Benchmark for β-Yb2Si2O7

### Poisson's ratio
| source | value | notes |
|---|---|---|
| DFT (r2SCAN) | 0.31 | calculated |
| expt. | 0.31 | - |

### Density
| source | value | notes |
|---|---|---|
| DFT (r2SCAN) | 6.14 g/cm³ | calculated |
| expt. | 6.06 g/cm³ | type C (monoclinic), powder, X-ray density |
| expt. | 6.15 g/cm³ | keiviite, monoclinic, thortveitite group |
| expt. | 6010 kg/m³, or 6.01 g/cm³ | 293 K |
| expt. | 5.99 g/cm³ | directly measured density |

### Young's modulus
| source | value | notes |
|---|---|---|
| DFT (r2SCAN) | 175 GPa | calculated |
| expt. | 195 GPa | beta (type C), ceramic, 300 K, nanoindentation |